MgZrMn4 (space group F-43m) by GGA-PBEsol -> density of states within about 0.2 eV of the Fermi energy 1.221 states/eV per atom, G_VRH 71.27 GPa, Young's modulus E in the Hill approximation 190.7 GPa, elastic modulus C11 278.8 GPa, elastic modulus C12 153.9 GPa, elastic modulus C44 77.83 GPa
RuCo2Ag (space group P3m1), pressure: 9 GPa by r²SCAN -> calculated Eg 0.0 eV
ordered In0.75Al0.25N (space group P-43m) by r²SCAN -> V/N 14 Å^3/atom
Al3In2P4Sb (space group P1) by PET-MAD-S 1.6 (machine-learned potential) -> ΔHf -0.5 eV atom⁻¹
RbSrCO3F (space group P-6m2), (10-10) in-plane biaxial strain of -1% by MS0 -> V/N 17 Å^3/atom [measured: unstrained RbSrCO3F (P-6m2): volume 16.65 Å³/atom (293 K, diffraction)]
Pt7Cu (space group Fm-3m) by EAM (force field) (remark: without LO-TO splitting) -> highest-frequency Γ mode without LO–TO splitting 190 cm^-1
CdScSe2 (space group P4/mmm) by GGA-PBEsol -> lowest zone-center optical phonon frequency (negative if imaginary) 41.50 cm^-1
In3GaP2Sb2 (space group R3m), (0001) in-plane biaxial strain of +2.4% by r²SCAN -> (0001) out-of-plane strain -1.224 %